First-principles data

* Nb3VGa2C2 (P3m1): r2SCAN phonon-induced electrical resistivity parallel to the basal plane at 300 K 21.98 uOhm cm, 300 K lattice-scattering resistivity along c 72.28 uOhm cm, electron-phonon coupling constant λ 0.476, electron MFP at 300 K 4.853 nm
* Cu3Ge (P4/mmm), on the lattice of Pd3Ge: r2SCAN phonon-induced electrical resistivity parallel to the basal plane at 300 K 18.88 uOhm cm, 300 K lattice-scattering resistivity along c 19.47 uOhm cm, electron-phonon coupling constant λ 0.926, electron MFP at 300 K 4.366 nm
* ordered Ge0.8Si0.2 (I4/mmm): PBEsol phonon-induced electrical resistivity parallel to the basal plane at 300 K 20.69 uOhm cm, 300 K lattice-scattering resistivity along c 15.14 uOhm cm, electron-phonon coupling constant λ 1.295, electron MFP at 300 K 4.425 nm
* WC-type VN (P-6m2): r2SCAN (remark: doubtful) phonon-induced electrical resistivity parallel to the basal plane at 300 K 19.45 uOhm cm, 300 K lattice-scattering resistivity along c 21.56 uOhm cm, electron-phonon coupling constant λ 0.056, electron MFP at 300 K 38.27 nm; vs experimental value: VN (Fm-3m): resistivity = 85 μΩ cm (295 K, handbook value), resistivity = 85.9 μΩ cm, electron–phonon coupling constant = 0.54 (by McMillan's formula, Coulomb parameter 0.11)
* RuPd (P-3m1): PBEsol phonon-induced electrical resistivity parallel to the basal plane at 300 K 9.747 uOhm cm, 300 K lattice-scattering resistivity along c 14.72 uOhm cm, electron-phonon coupling constant λ 0.429, electron MFP at 300 K 7.033 nm
* BaMgGa3 (I-4m2): r2SCAN phonon-induced electrical resistivity parallel to the basal plane at 300 K 28.68 uOhm cm, 300 K lattice-scattering resistivity along c 50.86 uOhm cm, electron-phonon coupling constant λ 0.533, electron MFP at 300 K 6.695 nm
* CuGaSn (P4/nmm): r2SCAN phonon-induced electrical resistivity parallel to the basal plane at 300 K 9.448 uOhm cm, 300 K lattice-scattering resistivity along c 12.69 uOhm cm, electron-phonon coupling constant λ 0.544, electron MFP at 300 K 10.15 nm
* hcp Sc (P6_3/mmc): PBEsol phonon-induced electrical resistivity parallel to the basal plane at 300 K 61.81 uOhm cm, 300 K lattice-scattering resistivity along c 23.59 uOhm cm, electron-phonon coupling constant λ 0.493, electron MFP at 300 K 2.344 nm; vs experimental value: resistivity = 70.9 μΩ cm (in the basal plane, 295 K, handbook value), resistivity = 30 μΩ cm (hcp, along c, 298 K)
* LaPdGaSi (R3m): r2SCAN phonon-induced electrical resistivity parallel to the basal plane at 300 K 21.85 uOhm cm, 300 K lattice-scattering resistivity along c 42.03 uOhm cm, electron-phonon coupling constant λ 0.400, electron MFP at 300 K 6.804 nm
* Au, ε_biax = +1.5% in the (111) plane: PBEsol phonon-induced electrical resistivity parallel to the basal plane at 300 K 2.607 uOhm cm, 300 K lattice-scattering resistivity along c 2.380 uOhm cm, electron-phonon coupling constant λ 0.176, electron MFP at 300 K 34.66 nm; vs experimental value: unstrained Au (Fm-3m): electron–phonon coupling constant = 0.13 (femtosecond pump-probe reflectivity); unstrained Au (fcc, Fm-3m): resistivity = 2.3 μΩ cm (293 K), resistivity = 2.2 μΩ cm (293 K)
* TiAg (P-3m1), 4 + 4 superlattice: r2SCAN phonon-induced electrical resistivity parallel to the basal plane at 300 K 30.02 uOhm cm, 300 K lattice-scattering resistivity along c 359.1 uOhm cm, electron-phonon coupling constant λ 0.571, electron MFP at 300 K 5.608 nm
* RuCu (P4/nmm): PBEsol phonon-induced electrical resistivity parallel to the basal plane at 300 K 7.910 uOhm cm, 300 K lattice-scattering resistivity along c 14.86 uOhm cm, electron-phonon coupling constant λ 0.380, electron MFP at 300 K 7.565 nm
* TaIrGe (P-62m), on the lattice of TaNiGe: PBEsol (remark: doubtful) phonon-induced electrical resistivity parallel to the basal plane at 300 K 318.6 uOhm cm, 300 K lattice-scattering resistivity along c 156.5 uOhm cm, electron-phonon coupling constant λ 1.168, electron MFP at 300 K 1.469 nm
* Sc3N (P63/mcm): PBEsol phonon-induced electrical resistivity parallel to the basal plane at 300 K 59.38 uOhm cm, 300 K lattice-scattering resistivity along c 30.80 uOhm cm, electron-phonon coupling constant λ 0.372, electron MFP at 300 K 2.850 nm
* HfNiP (P6_3/mmc): r2SCAN phonon-induced electrical resistivity parallel to the basal plane at 300 K 31.14 uOhm cm, 300 K lattice-scattering resistivity along c 28.15 uOhm cm, electron-phonon coupling constant λ 0.489, electron MFP at 300 K 5.002 nm
* AgPtPd2 (P4/mmm): r2SCAN phonon-induced electrical resistivity parallel to the basal plane at 300 K 7.918 uOhm cm, 300 K lattice-scattering resistivity along c 6.357 uOhm cm, electron-phonon coupling constant λ 0.324, electron MFP at 300 K 14.39 nm
* V3W (P4/mmm): PBEsol phonon-induced electrical resistivity parallel to the basal plane at 300 K 14.76 uOhm cm, 300 K lattice-scattering resistivity along c 14.20 uOhm cm, electron-phonon coupling constant λ 0.805, electron MFP at 300 K 3.483 nm
* LaIrNi (P-6m2): PBEsol (remark: doubtful) phonon-induced electrical resistivity parallel to the basal plane at 300 K 50.45 uOhm cm, 300 K lattice-scattering resistivity along c 27.50 uOhm cm, electron-phonon coupling constant λ 0.118, electron MFP at 300 K 21.62 nm
* RuB (I4_1md): r2SCAN phonon-induced electrical resistivity parallel to the basal plane at 300 K 26.74 uOhm cm, 300 K lattice-scattering resistivity along c 34.30 uOhm cm, electron-phonon coupling constant λ 0.578, electron MFP at 300 K 4.016 nm
* CaLu2Ru (P4/mmm), lattice fixed to that of CaY2Ru: r2SCAN phonon-induced electrical resistivity parallel to the basal plane at 300 K 12.46 uOhm cm, 300 K lattice-scattering resistivity along c 7.218 uOhm cm, electron-phonon coupling constant λ 0.110, electron MFP at 300 K 22.50 nm
* Ru2Rh (R32): r2SCAN phonon-induced electrical resistivity parallel to the basal plane at 300 K 11.66 uOhm cm, 300 K lattice-scattering resistivity along c 9.689 uOhm cm, electron-phonon coupling constant λ 0.394, electron MFP at 300 K 7.533 nm
* Sr2NiCuP2 (P-6m2): r2SCAN phonon-induced electrical resistivity parallel to the basal plane at 300 K 14.85 uOhm cm, electron-phonon coupling constant λ 0.218, electron MFP at 300 K 10.61 nm
* TaTiVN3 (P3): r2SCAN phonon-induced electrical resistivity parallel to the basal plane at 300 K 40.75 uOhm cm, 300 K lattice-scattering resistivity along c 30.25 uOhm cm, electron-phonon coupling constant λ 0.336, electron MFP at 300 K 7.221 nm
* HfZr4TaN6 (P3m1): r2SCAN phonon-induced electrical resistivity parallel to the basal plane at 300 K 76.14 uOhm cm, 300 K lattice-scattering resistivity along c 21.38 uOhm cm, electron-phonon coupling constant λ 0.627, electron MFP at 300 K 4.778 nm